Ga2NiRh3 (P2/m, No. 10), constrained to the Rh3PtGa2 lattice by HSE06 => calculated band-gap energy 0.00 eV
ordered In0.75Al0.25Sb (I-42m, No. 121) by PBEsol (remark: doubtful: the gap is so narrow that the bands may be crossed or inverted) => calculated band-gap energy 0.08 eV
Al3PAs2 (Imm2), at 2 GPa by MN12-SX => calculated band-gap energy 2.17 eV
CoNiAl2 (Cm) by HSE06 => calculated band-gap energy 0.00 eV
As2Ba4BrH (R-3m, No. 166) by r2SCAN+D4 => calculated band-gap energy 1.50 eV
Cu3O5Sr2 (Cmmm, No. 65) by SOGGA => calculated band-gap energy 0.00 eV
ordered In0.75Al0.25As (R3m, No. 160), constrained to the In3AlP4 lattice by HISS => calculated band-gap energy 1.90 eV
Ni2O6SbSc (R3, No. 146) by r2SCAN (remark: not the ground state) => calculated band-gap energy 2.33 eV
PdSeO4 (palladium selenate) (C2/c, No. 15), uniaxial strain ε = +1.2% along [100] by DD-RSH-CAM => calculated band-gap energy 5.50 eV
TaCu3 (Pm-3m), on the lattice of TaCo3 by HSE12 => calculated band-gap energy 0.00 eV
ordered PtSe1.2Te0.8 (P3m1, No. 156) by optB86b-vdW => calculated band-gap energy 0.00 eV
C3In2N6 (C2/m, No. 12), uniaxial strain ε = +3% along [100] by B3LYP => calculated band-gap energy 2.50 eV
Sn2Ge3Se6 (C2) by r2SCAN+rVV10 => calculated band-gap energy 0.00 eV
BaNiF6 (barium hexafluoronickelate(IV)) (R-3m, No. 166), +2% strain along [1-100], no Poisson relaxation by HSE06 => calculated band-gap energy 3.90 eV
CaIrLa (P3m1, No. 156) by PBEsol => calculated band-gap energy 0.00 eV
ZnO (zinc oxide) by SCAN+rVV10 => calculated band-gap energy 1.13 eV; vs expt.: band gap 3.44 eV (wurtzite, single crystal, 10 K, photoluminescence)
Al2As3In2Sb (R3m, No. 160) by HISS => calculated band-gap energy 0.67 eV
GeNiZr half-Heusler, (001) plane strained biaxially by +3% by GW (G0W0@HSE06) => calculated band-gap energy 1.13 eV
InGaAlSb3 (Cm) by HSE06 => calculated band-gap energy 0.95 eV
TiAuGa (F-43m), on the lattice of HfAuGa by HSE06 => calculated band-gap energy 0.88 eV
In4Al3P6Sb (Cm), +1.5% shear strain between [001] and [010] by HSE06 => calculated band-gap energy 1.79 eV
As2BaCu2 (P4/nmm, No. 129) by HISS => calculated band-gap energy 0.00 eV
Ge3STe5 (P3m1) by HSE06 => calculated band-gap energy 0.00 eV
Sc2CuAuC (P4/mmm), at 4 GPa by HSE06 => calculated band-gap energy 0.00 eV